DFT results

[SCAN] Pd2Pt (P-3m1), +2% biaxial strain in the (0001) plane: DOS within ~0.2 eV of E_F = 1.764 states/eV per atom, average Fermi velocity = 3.218 10⁵ m/s, energy relative to the unstrained structure = 10.88 meV per atom, avg. in-plane stress (+ = tension) = 5.788 GPa
[PET-OMAD-S (machine-learned potential)] Hf2MoSiC4 (P3m1): elastic stiffness c44 = 30.89 GPa, polycrystalline Poisson's ratio ν (Hill average) = 0.383
[DFT (PBEsol)] Ti2CAs (R3m): electrical resistivity at 300 K = 24.9 uOhm cm
[PET-OMat-S (machine-learned potential)] Mg5CaP4 (P-3m1): volume = 20.7 Å³/atom
[hybrid DFT (HSE06)] KRbN2F (C2/m): volume = 20.6 Å³/atom
[DFT (r2SCAN)] GePb5C2 (Pmm2): lowest zone-centre optic mode frequency (negative when imaginary) = 14.90 cm^-1
[hybrid DFT (HSE06)] FeCoScGe2 (I-4m2): E_form = -0.14 eV per atom
[DFT-LDA] Au5Pt (Cmmm), -2.4% biaxial strain in the (100) plane: calculated energy gap = 0.00 eV
[hybrid DFT (HSE06)] RuSr4N4 (C2/c): volume = 18.3 Å³/atom
[DFT (PBEsol)] BaSrZn (F-43m) (remark: without LO-TO splitting): highest optical phonon frequency at Γ = 99 cm^-1
[DFT (PBEsol)] MgVSn (P4/nmm), at 4 GPa: DOS within ~0.2 eV of E_F = 0.575 states/eV per atom
[rVV10] HfTe3 (P2_1/m): E_form = -0.55 eV per atom
[DFT-LDA] Ga4B3Sb7 (R3m) (remark: doubtful: it includes the strain energy of another functional's geometry): E_form = 0.25 eV per atom
[DFT-LDA] Al4N3P (I-42m): average electron effective mass = 0.27 m0
[optB86b-vdW] ZrS (Cmcm): DOS within ~0.4 eV of E_F = 0.399 states/eV per atom
[PBE0] In2Al3As4Bi (R3m): calculated E_g^dir = 0.991 eV
[DFT (PBEsol)] hexagonal Gd2O2S: volume = 16.7 Å³/atom [lab value: volume = 17.15 Å³/atom (293 K, diffraction)]
[DFT (r2SCAN)] Mo5Ta (P2/m), -2% uniaxial strain along [100]: lowest zone-centre optic mode frequency (negative when imaginary) = 156.2 cm^-1
[DFT (PBEsol)] delafossite CuAlO2 (R-3m): volume = 9.9 Å³/atom [lab value: volume = 10.04 Å³/atom (diffraction)]
[hybrid DFT (HSE06)] LiZrRuAs (F-43m): volume = 14.7 Å³/atom
[DFT (r2SCAN)] Hf4AsN2S (P-6m2): volume = 14.8 Å³/atom
[DFT (r2SCAN)] InYAl4 (P-3m1): DOS within ~0.4 eV of E_F = 0.468 states/eV per atom
[r2SCAN+rVV10] FeNi5 (P2/m): volume = 10.6 Å³/atom
[PET-OMAD-S (machine-learned potential)] HfNb3N4 (Pmmm): incompressibility = 276 GPa
[LDA+U] BeMg3Se2Te2 (R3m): volume = 26.1 Å³/atom
[r2SCAN+D3(BJ)-ATM] TiRuSi (I4mm): DOS within ~0.2 eV of E_F = 0.669 states/eV per atom, average Fermi velocity = 2.619 10⁵ m/s, free-carrier plasma energy averaged over all directions = 3.275 eV, bare in-plane plasma frequency ω_p,ab = 3.071 eV, bare c-axis plasma frequency ω_p,c = 3.651 eV, direction-averaged resistivity scaling figure of merit (ρ_0λ) = 16.20 10⁻¹⁶ Ω m²
[DFT (r2SCAN)] AgIrSc2 (Fm-3m), on the lattice of Sc2IrCu: DOS within ~0.2 eV of E_F = 0.506 states/eV per atom, average Fermi velocity = 5.237 10⁵ m/s, free-carrier plasma energy averaged over all directions = 4.773 eV, direction-averaged resistivity scaling figure of merit (ρ_0λ) = 12.77 10⁻¹⁶ Ω m²
[DFT-LDA] Mg2SiGeSb4 (I-4): volume = 30.1 Å³/atom
[DFT (r2SCAN)] Al2Ga3In3P8 (R3m): lowest zone-centre optic mode frequency (negative when imaginary) = 33.94 cm^-1, Tr(κ_L)/3 at room temperature = 27.10 W/(m K), phonon thermal conductivity κ_ph in the plane normal to c at room temperature = 32.41 W/(m K), c-axis lattice thermal conductivity at room temperature = 16.48 W/(m K), average lattice thermal conductivity of the isotopically pure crystal at room temperature = 27.53 W/(m K)
[HISS] 4H-Ag: volume = 17.8 Å³/atom [lab value: volume = 18.04 Å³/atom (diffraction)]
[hybrid DFT (HSE06)] Al2FeMn (P4/mmm), -1% biaxial strain in the (100) plane: lowest zone-centre optic mode frequency (negative when imaginary) = 137.4 cm^-1
[DFT (PBEsol)] Al5As3O3 (Pmm2): E_form = -1.35 eV per atom